Calculated properties

Q: What does WC give for a (110)-oriented PdPtFe2 surface (space group #47) (8.7 Å film)?
A: The magnetic moment per atom is 1.7 μ_B/atom.

Q: What does PBEsol give for a (11-20)-oriented FeCu surface (space group #166) (6.2 Å film) (remark: doubtful)?
A: The magnetic moment per atom is 1.4 μ_B/atom.

Task: estimate the HSEsol result for a 2D sheet of W3Te2S4.
Answer: IP 5.5 eV

Q: What does PBE give for a neutral N-site vacancy (V(N)) (next to 2 Nb and 4 Ta) in Nb2TaN3 (space group #38) (30-atom cell)?
A: The density of states N(E) averaged over approximately EF ± 0.4 eV is 0.211 states/eV per atom.

Q: What does PBE+D4 give for the (11-20) surface of MgZnSe2 (space group P3m1) (6.1 Å film)?
A: The electron affinity (EA) is 3.5 eV.

Q: What does PBEsol give for Ag substituting for Pb in Li3Pb (space group Fm-3m) (1 in 8) (remark: doubtful)?
A: The substitution energy E_sub is 0.7 eV.

Q: What does r²SCAN give for the (11-20) surface of Ga2CO (space group P3m1) (6.7 Å film)?
A: The electron affinity (EA) is 5.1 eV.

Q: What does PBEsol give for SnTl2Cl6 (space group #139)?
A: The CBM effective mass is 0.42 m₀.

Task: estimate the PBEsol result for hexagonal SnTi3.
Answer: density of states N(E) averaged over approximately EF ± 0.2 eV 1.025 states/eV per atom

Q: What does PBE give for V6GeSi (space group #200)?
A: The calculated E_gap is 0.0 eV.

Q: What does HSEsol give for a Ce-for-Sc substitution (Ce(Sc)) (site 1 of 2) in AlInSc2O6 (space group #146) (1 in 8)?
A: The calculated largest Eg near the Fermi energy is 3.347 eV, the calculated HOMO-LUMO energy gap ΔEHL is 1.739 eV, the total spin moment ms of the cell is 0.999 μ_B and the maximum atom-resolved spin moment is 0.956 μ_B.

Task: estimate the r²SCAN result for Ge substituting for Ga in In2GaP3 (space group Imm2) (1 in 5).
Answer: unit cell dimension a 4.125 Å, lattice parameter b 12.17 Å, c 5.729 Å, mean distance between the dopant and its 4 nearest neighbours 2.426 Å and change in cell volume per atom 0.652 %

Task: estimate the LDA result for a (001)-oriented tetragonal LaC2 surface (16.3 Å film).
Answer: density of states N(E) averaged over approximately EF ± 0.2 eV 0.332 states/eV per atom

Q: What does PBEsol give for chalcopyrite GaAgTe2?
A: The compression modulus is 49 GPa.
When it is measured, the bulk modulus is 41.21 GPa (powder).

Q: What does GFN1-xTB (tight binding) give for a neutral Mo-on-Nb antisite (site 1 of 2) in Nb2MoReS8 (space group Pmm2) (24-atom cell) (remark: doubtful: it relaxed to a cell whose proportions differ from the given one's by over 8%)?
A: The density of states N(E) averaged over approximately EF ± 0.4 eV is 0.244 states/eV per atom.

Task: estimate the PBEsol result for the (100) surface of rutile VO2 (space group P42/mnm) (4.5 Å film).
Answer: WF 5.4 eV
Experiment gives VO2 (P21/c) a work function of 4.81 eV.